1. monoclinic InTe (indium monotelluride) (C2/m, #12): r2SCAN+rVV10 formation energy -0.41 eV per atom; vs experimental value: InTe (I4/mcm): formation enthalpy = -71.2 kJ/mol, or -0.369 eV/atom (298.15 K, direct synthesis in a calorimetric bomb)
2. cubic platinum zinc antimonide (Pt6ZnSb) (Fm-3m, #225): r²SCAN formation energy -0.29 eV per atom
3. LaHfB4 (P6/mmm): r²SCAN formation energy -0.70 eV per atom
4. orthorhombic FePd3 intermetallic (Pmmn, #59): r²SCAN formation energy -0.15 eV per atom; vs experimental value: FePd3 (Pm-3m): formation enthalpy = -63.99 kJ/mol (high-temperature direct synthesis calorimetry)